DFT results

CsRbLi2Mo2O8 [P3] by r²SCAN (remark: doubtful) => directionally averaged hole effective mass (harmonic mean) 5.883 m0
YAgSe₂ [P-3m1, #164] by r²SCAN => directionally averaged hole effective mass (harmonic mean) 0.350 m0
La₂CoPtO₆ [P2₁/c, #14] by HISS => directionally averaged hole effective mass (harmonic mean) 0.834 m0, largest single-site spin moment (m_max) 2.639 μ_B; vs lab value: ordered moment = 2.8 μB (monoclinic double perovskite, for Co, 12 K, neutron powder diffraction)
Mg₂HgSe₂Te [Cmc2₁, #36] by GLLB-SC => directionally averaged hole effective mass (harmonic mean) 0.505 m0
Mg2SeTe [R-3m] by r²SCAN => directionally averaged hole effective mass (harmonic mean) 0.348 m0
CsK₂OCl [P4/mbm, #127] by GGA-PBEsol (remark: doubtful) => directionally averaged hole effective mass (harmonic mean) 0.825 m0
SrCaMgP₂ [Cmc2₁, #36] by GGA-PBEsol => directionally averaged hole effective mass (harmonic mean) 0.433 m0, VRH shear modulus G 32.00 GPa, Young's modulus (Voigt–Reuss–Hill average) 78.57 GPa, Poisson's ratio from the Hill-averaged bulk and shear moduli 0.228, longitudinal sound speed in the polycrystalline material 5.557 km s⁻¹
Sr2SnP2 [Cmc21] by LAK => directionally averaged hole effective mass (harmonic mean) 0.449 m0
Pb₈S₄Te₃Se, atomically thin sheet by GGA-PBEsol => directionally averaged hole effective mass (harmonic mean) 0.268 m0, enthalpy of mixing from the two-dimensional end members Pb₂SSe and Pb₂STe of the same structure type 0.380 meV per atom
Pb3SnS3Se [R3m] by HISS+SOC (remark: doubtful: the gap is so narrow that the bands may be inverted) => directionally averaged hole effective mass (harmonic mean) 0.069 m0
GaAl₃SbPAs₂ [Amm2, #38] by AM05 => directionally averaged hole effective mass (harmonic mean) 0.176 m0, enthalpy of mixing ΔH_mix from the Amm2 end members GaAl₃P₂As₂ and GaAl₃Sb₂As₂ 12.00 meV per atom
Ca₄Zn₂Cd₂AsP₃ [Pm, #6] by r²SCAN (remark: doubtful) => directionally averaged hole effective mass (harmonic mean) 0.798 m0
Bi₃Sb₃S₂Te₇ [P1, #1] by mTASK (remark: doubtful) => directionally averaged hole effective mass (harmonic mean) 0.231 m0
KNa₃Nb₄O₁₂ [Im-3m, #229] by GGA-PBEsol (remark: doubtful) => directionally averaged hole effective mass (harmonic mean) 1.558 m0
Sn4TeS7 [Fmm2] by HSE06+D3(BJ) => directionally averaged hole effective mass (harmonic mean) 0.866 m0, enthalpy of mixing ΔH_mix from the P42/nmc end members SnS₂ and SnTe₂ 12.52 meV per atom
Sb₂SeS₃ [Cm, #8] by rVV10 (remark: doubtful) => directionally averaged hole effective mass (harmonic mean) 0.300 m0
In₂GaAlSe₆ [C2/c, #15] by r²SCAN => directionally averaged hole effective mass (harmonic mean) 1.367 m0
PbGeI₄ [C2/m, #12], atomically thin sheet, 4-layer by r2SCAN+rVV10 (remark: doubtful) => directionally averaged hole effective mass (harmonic mean) 1.488 m0
IrPTe [Pmn2₁, #31] by TPSS => directionally averaged hole effective mass (harmonic mean) 0.265 m0
FrK2Ag2AuBi2 [C2/m] by GGA-PBEsol => directionally averaged hole effective mass (harmonic mean) 0.298 m0, VRH shear modulus G 11.17 GPa, Young's modulus (Voigt–Reuss–Hill average) 28.24 GPa, ω_max(Γ) of the simulation cell 174.0 cm-1, enthalpy of mixing ΔH_mix from the R-3m end members FrK₂Au₃Bi₂ and FrK₂Ag₃Bi₂ -5.457 meV per atom, Poisson's ratio from the Hill-averaged bulk and shear moduli 0.265
Ba₂CdAsP [Ima2, #46] by GGA-PBEsol (remark: doubtful) => directionally averaged hole effective mass (harmonic mean) 0.456 m0
ZnAlAsSe [R3m, #160] by GGA-PBEsol => directionally averaged hole effective mass (harmonic mean) 0.234 m0, VRH shear modulus G 34.19 GPa, Young's modulus (Voigt–Reuss–Hill average) 87.84 GPa, elastic stiffness coefficient c11 120.5 GPa, elastic stiffness coefficient c12 45.24 GPa
Ga₃Al₂NP₄ [Cm, #8] by r²SCAN => directionally averaged hole effective mass (harmonic mean) 0.296 m0
CaCdI₄ [C2/m, #12] by HSE06+D3 (remark: doubtful) => directionally averaged hole effective mass (harmonic mean) 0.847 m0
CdSnCl₆ [R-3, #148] by DFT-LDA (remark: doubtful) => directionally averaged hole effective mass (harmonic mean) 2.316 m0
Y₂BiSbO₈ [Cmmm, #65] by r²SCAN => directionally averaged hole effective mass (harmonic mean) 2.055 m0
Te₂As₂S [R-3m, #166], atomically thin sheet, 2-layer by MS-PBEl => directionally averaged hole effective mass (harmonic mean) 0.252 m0
MgMoO₄ [C2/c, #15] by r2SCAN+D3(BJ) (remark: doubtful) => directionally averaged hole effective mass (harmonic mean) 1.460 m0
Rb₂NaLiCu₂As₂ [Pm, #6] by GGA-PBEsol (remark: doubtful) => directionally averaged hole effective mass (harmonic mean) 0.424 m0
ZrSnS4 [P21/m] by DFT-LDA => directionally averaged hole effective mass (harmonic mean) 0.475 m0
MnNiS₂O₈ [P-3m1, #164] by GGA-PBEsol (remark: doubtful) => directionally averaged hole effective mass (harmonic mean) 3.507 m0
Ca₂HgBr₆ [C2/m, #12], atomically thin sheet, 3-layer by r2SCAN+D3(BJ)-ATM (remark: doubtful) => directionally averaged hole effective mass (harmonic mean) 0.886 m0